DFT results

[PBE0@PBE] ordered In0.5Ga0.5S, 2D sheet: calculated minimum direct band gap = 3.789 eV
[HSE06] orthorhombic SnAs2S4 (Pnma): calculated minimum direct band gap = 1.324 eV
[r2SCAN] orthorhombic Li4ZrS3O (Cmc2_1): calculated minimum direct band gap = 3.018 eV
[PBEsol] rhombohedral CdTiO3 (R3c), constrained to the CdZrO3 lattice: calculated minimum direct band gap = 2.394 eV [measured: unstrained CdTiO3 (Pnma): band gap = 2.8 eV (powder, diffuse reflectance)]
[r2SCAN] hexagonal KSnSb (P6_3mc): calculated minimum direct band gap = 0.556 eV
[PBE0@PBE] HfSSe (P3m1), +1% biaxial strain in the (0001) plane, other dimensions held: calculated minimum direct band gap = 3.254 eV
[PBE] rhombohedral RbO3Br (R3m), constrained to the CsO3Br lattice: calculated minimum direct band gap = 4.244 eV
[HSE06+D3(BJ)-ATM] SnTi2O6 (C2): calculated minimum direct band gap = 5.404 eV
[HSE06] rhombohedral Ga4P2AsSb (R3m): calculated minimum direct band gap = 0.419 eV
[HSE06@PBE] tetragonal CaZn3O4 (I-42m), uniaxial strain ∥ [100]: +1%: calculated minimum direct band gap = 3.140 eV
[PBEsol0] tetragonal CsPbBr2Cl (P4/mmm), (100)-plane biaxial strain: +1.6%: calculated minimum direct band gap = 3.236 eV [measured: unstrained CsPbBr2Cl (alloy, Pnma): band gap = 2.59 eV]
[PBE0] trigonal CaZn2P2 (P-3m1), (10-10)-plane biaxial strain: +1.5%: calculated minimum direct band gap = 2.647 eV
[PBEsol] cubic HfNiSi (F-43m): calculated minimum direct band gap = 1.077 eV
[PBEsol] tetragonal Sr2BiNbO6 (I4/m), pressure: 7.5 GPa: calculated minimum direct band gap = 1.980 eV
[PBE0] ZrSnSe4 (P-3m1), +1% biaxial strain in the (0001) plane: calculated minimum direct band gap = 2.431 eV
[PBE+U] monoclinic YAl2Cu3O6 (C2/m): calculated minimum direct band gap = 1.940 eV